Simulation summary

* LaLuAl2O6 (P4/mmm), at 1.5 GPa: PET-OMat-S (machine-learned potential) V/N 10.4 Å^3/atom
* ordered AlP$_{0.25}$As$_{0.75}$ (#38), -2.4% (001) biaxial strain, out-of-plane dimension fixed: hybrid DFT (HSE06) computed band-gap energy 1.88 eV
* cesium strontium bromide (CsSrBr$_{3}$) (#62), ε_[010] = -2.25%, uniaxial: DFT-PBEsol computed lowest direct band-gap energy E$_{dir}$ 4.589 eV
* ordered CdSe$_{0.5}$Te$_{0.5}$ (#156): PET-OMat-S (machine-learned potential) (remark: without LO-TO splitting) highest phonon wavenumber at q = 0 (without LO–TO splitting) 162 cm-1
* lithium zinc tin sulfide Li$_{2}$ZnSnS$_{4}$ (#121): DFT-PBE V/N 21.7 Å^3/atom
* KSrTiBiO6 (F-43m): DFT-PBE formation enthalpy -2.06 eV/atom
* SnSi5 (C2/m): DFT (r2SCAN) computed lowest direct band-gap energy E$_{dir}$ 0.548 eV
* hafnium aluminum nitride Hf$_{4}$AlN$_{3}$ (#194), (0001) biaxial strain, ε = +0.5%: PET-MAD-S 1.6 (machine-learned potential) V/N 13.7 Å^3/atom
* scandium gallium oxide ScGaO$_{3}$ (#155): DFT (r2SCAN) (remark: doubtful) hole conductivity effective mass (directional harmonic mean) 1.453 m₀
* tin iron niobium oxide Sn$_{2}$FeNbO$_{6}$ (#123): DFT-PBE net magnetization 0.32 μB per atom
* PtCoO$_{2}$ delafossite, P = 6 GPa: DFT-PBEsol isotropically averaged Drude plasma energy 4.653 eV, basal-plane Drude plasma energy ħω_p 5.697 eV, orientationally averaged ρλ figure of merit 19.08 10⁻¹⁶ Ω m², ρ$_{0λ}$ within the basal plane 12.73 10⁻¹⁶ Ω m²
* Cu2AuSn (Fm-3m): WC N(E) within ~0.2 eV of E$_{F}$ 0.249 states/eV per atom, avg. Fermi velocity v$_{F}$ 11.42 10⁵ m/s
* ordered Mg$_{0.5}$Hg$_{0.5}$Te$_{5}$ (#12), P = 1 GPa: DFT-PBEsol V/N 30.4 Å^3/atom
* barium zirconium tin oxide Ba$_{2}$ZrSnO$_{6}$ (#123), (100) biaxial strain, ε = +1.5%: HSE06@PBE computed band-gap energy 3.65 eV; vs experimental value: unstrained BaZr0.5Sn0.5O3 (alloy, Pm-3m): band gap = 4.2 eV (UV-vis diffuse reflectance at room temperature)
* Co-Pd compound Co$_{3}$Pd (#187): DFT (LDA) N(E) within ~0.2 eV of E$_{F}$ 1.002 states/eV per atom, avg. Fermi velocity v$_{F}$ 3.017 10⁵ m/s, spin polarization ratio near the Fermi energy -64.12 %, highest spin magnetic moment among all atomic sites 1.705 Bohr magnetons
* tetragonal DyFe₄Al₈ intermetallic (I4/mmm, No. 139): DFT-PBE V/N 14.6 Å^3/atom
* W3NbS4Te4 (Pm): DFT-PBEsol N(E) within ~0.4 eV of E$_{F}$ 0.378 states/eV per atom
* Sc$_{2}$BN$_{3}$ (#71): GW (G₀W₀@PBE) computed lowest direct band-gap energy E$_{dir}$ 2.167 eV
* TlI-type tin(II) sulfide, ε_[001] = +0.8%, uniaxial: rev-vdW-DF2 strain energy 0.286 meV per atom, stress along the uniaxial loading direction (positive for tension) 0.512 GPa
* BaSr7Zn4S12 (Pm): DFT-PBEsol computed band-gap energy 2.27 eV
* rutile germania, (001) biaxial strain, ε = +2%: DFT-PBEsol perpendicular strain ε$_{⊥}$ along the (001) normal -1.155 %
* rutile (titania), (001) biaxial strain, ε = -0.5%: revPBE computed band-gap energy 1.86 eV; vs experimental value: unstrained TiO2 (rutile, P42/mnm): band gap = 3.05 eV (298 K)
* thallium gallium aluminum antimonide TlGaAlSb$_{3}$ (#156): DFT-PBEsol formation enthalpy 0.01 eV/atom
* Ba2CaWS6 (I4/m), +1% biaxial strain in the (100) plane: DFT-PBEsol strain energy 1.281 meV per atom, average in-plane stress (σ$_{xx}$ + σ$_{yy}$)/2 (tensile > 0) 0.918 GPa
* O3-NaRhO$_{2}$, (0001) biaxial strain, ε = +0.75%: hybrid DFT (HSE06) computed lowest direct band-gap energy E$_{dir}$ 3.474 eV; vs experimental value: unstrained NaRhO2 (R-3m): band gap = 1.8 eV (298 K, UV-vis diffuse reflectance)
* cerium cadmium copper oxide CeCdCuO$_{4}$ (#107): SevenNet-0 (machine-learned potential) (remark: without LO-TO splitting) highest phonon wavenumber at q = 0 (without LO–TO splitting) 464 cm-1
* rhombohedral BTO, ε_[1-100] = -3.6%, uniaxial: DFT-PBE unit cell dimension a 5.624 Å, lattice constant c 7.145 Å, density 5.783 g cm⁻³, average nearest-neighbor distance 2.050 Å, d$_{min}$(O–first shell) 1.850 Å, maximum first-shell bond length around oxygen 1.936 Å; vs experimental value: unstrained BaTiO3 (R3m): a = 5.654, c = 6.954 Å (diffraction); unstrained BaTiO3 (phase not stated): density = 6.02 g/cm³ (with 0.45 wt% Fe2O3)
* niobium chromium nitride NbCrN$_{2}$ (#25), ε_[001] = -1.2%, uniaxial: DFT-PBEsol N(E) within ~0.2 eV of E$_{F}$ 0.443 states/eV per atom, avg. Fermi velocity v$_{F}$ 2.786 10⁵ m/s, strain energy 2.459 meV per atom, stress along the uniaxial loading direction (positive for tension) -7.073 GPa
* MgCdZn2S4 (P3m1), +0.5% biaxial strain in the (0001) plane: DFT-PBEsol static k value 8.7
* Ga$_{4}$Al$_{2}$P$_{3}$Sb$_{3}$ (#115), P-4m2-ordered, unlike-pair fraction 22%: hybrid DFT (HSE06) computed lowest direct band-gap energy E$_{dir}$ 0.996 eV
* Ta-Al compound TaAl$_{2}$ (#180), P = 8 GPa: AM05 N(E) within ~0.2 eV of E$_{F}$ 0.673 states/eV per atom
* NaMgF3 (Pm-3m): r2SCAN+rVV10 computed lowest direct band-gap energy E$_{dir}$ 7.490 eV